Computed values

trigonal Ni5ErH6 [P3m1] / r²SCAN, from the optical spectrum / free-carrier plasma frequency ω_p 3.23 eV
orthorhombic Nb2SbS10 [P21212] / r²SCAN+D4 / E_f -0.58 eV atom⁻¹
Ta5Ge3 [I4/mcm] / G0W0 from r²SCAN / τ_e at 2 eV (G₀W₀) 9.3 fs / mean free path for inelastic scattering of 2 eV electrons at the G0W0 level 2.5 nm / G0W0 hole lifetime at 2 eV 14.4 fs / hole IMFP at 2 eV (G0W0) 2.75 nm
tetragonal Zn2SiTe4 [I-4], temperature: 300 / r²SCAN+rVV10 / r2SCAN BTE lattice thermal conductivity along c at 300 K 4.07 W/m·K
triclinic BaBS3 [P1] / r²SCAN / cell volume per atom 25.8 Å3/atom
tetragonal GaPd4La2Ge3 [P4mm] / r²SCAN / E_f -0.88 eV atom⁻¹
Cu2ZnGeTe3S [Cm], temperature: 300 / HSE06 / component of the lattice thermal conductivity tensor along c at 300 K (DFT-HSE06, BTE) 5.26 W/m·K
rhombohedral SnInNi3Se2(0001) slab [R-3m], nonmagnetic calculation / r²SCAN+rVV10 / vacuum work function 4.78 eV
monoclinic BeAg2GeO4 [Pc] / HSE06 / E_f -1.37 eV atom⁻¹
monoclinic ordered GeTe0.5S0.5(100) slab [P21/m] / r²SCAN+rVV10 (remark: perhaps lowered by a distortion) / surface formation energy 0.33 J/m^2
rhombohedral ordered Ga0.5Al0.5Sb [R3m] / DD-r²SCANH with spin-orbit coupling / computed VBM–CBM gap 0.90 eV
monoclinic SnHgAg2Se2S2 [C2] / HSE06 with spin-orbit coupling where it matters, averaged at 300 K, over all directions / HSE06 mean hole effective mass m_h* 0.84 m₀
hexagonal ordered GaTe0.75S0.25 [P63mc] / r²SCAN+rVV10 / rigidity modulus 17 GPa / Young's modulus of elasticity 43 GPa
orthorhombic Ir2Mo [Pnma] / r²SCAN / bandwidth of hyperbolic dispersion 0.00 eV / chroma C* 2 / CIELAB L* 83 / CIE a* 0.00 / b* component in CIE L*a*b* color space -2 / minimum plasma energy over polarizations 3.54 eV
NbTcBe4 [P63mc] / r²SCAN / E_f -0.44 eV atom⁻¹
rhombohedral LuRbO2 [R-3m], temperature: 300 / PBEsol / c-axis lattice thermal conductivity at 300 K (BTE, PBEsol) 4.47 W/m·K
Cu2HgGeTe3Se [Cm] / HSE06 / computed VBM–CBM gap 0.29 eV
tetragonal ordered Cd0.5Zn0.5GeP2 [I-4] / perturbation theory (r²SCAN) / ε_∞ used in AMSET 10.8
Gd2RhIr [Fm-3m], (111) surface / r²SCAN / vacuum work function 3.20 eV
monoclinic P4Se5 [P21] / r²SCAN+rVV10 / cell volume per atom 26.5 Å3/atom; vs measured: P4Se5 (Pna21): volume 26.48 Å³/atom (diffraction)
tetragonal Al2Ti3 [I4/mmm] / r²SCAN / cell volume per atom 16.5 Å3/atom
Ca3Ti2O7 [Cmc21] / r²SCAN / bulk elastic modulus 156 GPa
tetragonal ordered Rb0.5Na0.5TaO3 [P4/mmm] / a model fitted to full electron-phonon transport (PBEsol, on bands fitted to HSE06's, with spin-orbit coupling) / optimised power factor S²σ for hole doping (directional mean, model calibrated on full matrix elements) 12 μW/(cm K²)
tetragonal AlHg2CuS4 [I-4] / r²SCAN / ρ 5.91 g/cm^3 / energy relative to competing phases 17 meV atom⁻¹ / energy of cohesion 3.11 eV atom⁻¹